Task: estimate the MACE-MPA-0 (machine-learned potential) result for zirconium ruthenium nitride (ZrRuN) (space group Pmn21).
Answer: volume 13.3 Å³/atom

Task: estimate the GGA-PBE result for MnTe (manganese(II) telluride) (space group Fm-3m) (under biaxial strain of +0.5% in the (111) plane) (remark: not the ground state).
Answer: volume 25.1 Å³/atom
Experiment gives unstrained MnTe (P63/mmc) a volume of 25.70 Å³/atom (300 K, diffraction).

Q: What does SevenNet-l3i5 (machine-learned potential) give for LaO6SbTi2 (space group Cm)?
A: The volume is 13.0 Å³/atom.

Task: estimate the MACE-MPA-0 (machine-learned potential) result for cubic double perovskite Ba2O6ScTa.
Answer: volume 14.4 Å³/atom

Q: What does CHGNet 0.3.0 (machine-learned potential) give for CrSi2-type tantalum digermanide?
A: The volume is 16.4 Å³/atom.
When it is measured, the volume is 15.79 Å³/atom (diffraction).

Q: What does GGA-PBEsol give for iron cobalt nickel boride (Fe5CoNi2B8) (space group Pm) (uniaxial [100] strain of +2%)?
A: The volume is 7.7 Å³/atom.

Task: estimate the r²SCAN result for In2NP (space group P-4m2).
Answer: volume 20.2 Å³/atom

Q: What does PET-OMAD-S+D3(BJ) (machine-learned potential) give for Mo4S3Te5 (space group Pm) (-1.5% biaxial strain in the (001) plane)?
A: The volume is 20.3 Å³/atom.

Task: estimate the PET-OMAD-S (machine-learned potential) result for Li3PS4 (lithium orthothiophosphate) (space group I-42m) (under 2.5 GPa pressure).
Answer: volume 17.9 Å³/atom

Task: estimate the GGA-PBEsol result for K3Sb (space group P63/mmc) (+2% biaxial strain in the (0001) plane).
Answer: volume 43.4 Å³/atom
In the lab, unstrained K3Sb (P63/mmc) shows a volume of 42.02 Å³/atom (diffraction).

Task: estimate the GGA-PBE result for Ge2HfO8Ti (space group I-4m2).
Answer: volume 11.5 Å³/atom

Task: estimate the MACE-MPA-0 (machine-learned potential) result for the Gd-Au-Al compound GdAu3Al7 (space group R-3c).
Answer: volume 18.3 Å³/atom
As measured, it has a volume of 17.76 Å³/atom (diffraction).

Q: What does PBE+D3(BJ) give for molybdenum rhenium selenide (MoReSe4) (space group P-6m2) (under 6 GPa pressure)?
A: The volume is 17.8 Å³/atom.

Q: What does PBEsol+SOC give for zinc-blende gallium bismuthide (uniaxial [110] strain of +1%)?
A: The volume is 32.4 Å³/atom.

Task: estimate the SevenNet-0 (machine-learned potential) result for GaAlN2 (space group P3m1) (P3m1 order with 25% unlike pairs).
Answer: volume 11.2 Å³/atom

Q: What does MACE-MPA-0 (machine-learned potential) give for potassium bismuth zirconium oxide (KBiZr2O6) (space group P4/mmm)?
A: The volume is 14.6 Å³/atom.

Q: What does GGA-PBE give for Mg2N4SiSn (space group C2) (under biaxial strain of +1.2% in the (001) plane)?
A: The volume is 12.6 Å³/atom.

Q: What does LDA give for Ge2OPSb (space group Cm) (under biaxial strain of -0.75% in the (100) plane)?
A: The volume is 20.8 Å³/atom.

Task: estimate the GGA-PBEsol result for the Ti-Ta-Mo-Al compound Ti2TaMoAl12 (space group P4/mmm).
Answer: volume 15.4 Å³/atom

Task: estimate the GGA-PBE result for indium gallium aluminum nitride (InGaAlN3) (space group I4mm).
Answer: volume 11.2 Å³/atom

Q: What does r2SCAN+D3(BJ) give for MgS (magnesium sulphide) (space group P63mc)?
A: The volume is 22.3 Å³/atom.
Measurements on MgS (Fm-3m) find a volume of 17.61 Å³/atom (diffraction).

Q: What does r²SCAN give for rutile MnF2 (space group P42/mnm)?
A: The volume is 13.0 Å³/atom.
In the lab, it shows a volume of 13.10 Å³/atom (diffraction).

Q: What does r²SCAN give for Ag3Al5 (space group P4/mmm) (+2% biaxial strain in the (001) plane)?
A: The volume is 17.0 Å³/atom.

Q: What does GFN1-xTB (tight binding) give for Si7C (space group P3m1) (+0.8% uniaxial strain along [11-20])?
A: The volume is 19.3 Å³/atom.